Computed values

SevenNet-l3i5 (machine-learned potential) run on Nb5Ir (Cmmm) finished: cell volume per atom = 17.7 Å³/atom
r²SCAN run on Ga2Nb6C (P4/mmm) finished: cell volume per atom = 16.2 Å³/atom
PET-OMat-S (machine-learned potential) run on Ag3Ni (C2/m) finished: cell volume per atom = 16.0 Å³/atom
r²SCAN run on ZrTa2C2Si (I4mm) finished: cell volume per atom = 14.3 Å³/atom
GGA-PBEsol run on VWNbC3 (Cm) finished: cell volume per atom = 10.3 Å³/atom
r²SCAN+SOC run on TiHgCu2SSe3 (Cm) finished: cell volume per atom = 22.5 Å³/atom
GGA-PBEsol run on GaInTe (P3m1), under uniaxial strain of +1% in the [0001] direction finished: cell volume per atom = 26.2 Å³/atom
PET-MAD-S 1.6 (machine-learned potential) run on MoWN2 (P3m1) finished: cell volume per atom = 11.8 Å³/atom
rev-vdW-DF2 run on boron monoselenide (R-3m), ε_biax = -1% in the (0001) plane finished: cell volume per atom = 16.0 Å³/atom
HSE run on AuRh2Co (I-4m2) finished: cell volume per atom = 14.7 Å³/atom
r²SCAN run on CuNdSi (P6_3/mmc) finished: cell volume per atom = 20.2 Å³/atom; vs measured: volume 20.01 Å³/atom (diffraction)
HSE run on Al2Ag2STeSe2 (C2) finished: cell volume per atom = 25.3 Å³/atom
r²SCAN run on Li2Ga2Se3Te (C2), -1% biaxial strain in the (010) plane finished: cell volume per atom = 24.7 Å³/atom
r²SCAN run on AuTaTi2 (Ama2) finished: cell volume per atom = 16.8 Å³/atom
r²SCAN run on Sr3Hg2Mg2P4 (P-3m1) finished: cell volume per atom = 24.7 Å³/atom
GGA-PBEsol run on LuSbS4 (C2/c) (remark: doubtful: it relaxed to a cell whose proportions differ from the given one's by over 8%) finished: cell volume per atom = 21.6 Å³/atom
r²SCAN run on Ag2Ba2S2Se (C2/m) finished: cell volume per atom = 28.6 Å³/atom
r²SCAN run on Mg2Cd3S5 (R3m), +1.5% biaxial strain in the (0001) plane finished: cell volume per atom = 24.7 Å³/atom
GGA-PBEsol run on TiAg2CaS4 (I-4) finished: cell volume per atom = 23.6 Å³/atom
HSE run on AuCrTe4 (P2/m) (remark: not the ground state) finished: cell volume per atom = 28.6 Å³/atom
r²SCAN+rVV10 run on V2STe3 (P-3m1) finished: cell volume per atom = 24.0 Å³/atom
DFT-LDA run on aluminum monoxycarbide (P-4m2) finished: cell volume per atom = 10.9 Å³/atom
HSE run on AuPtTi (P4/nmm) finished: cell volume per atom = 16.1 Å³/atom
MACE-MPA-0 (machine-learned potential) run on GaAl3Ag6Sr2 (P-6m2) finished: cell volume per atom = 21.5 Å³/atom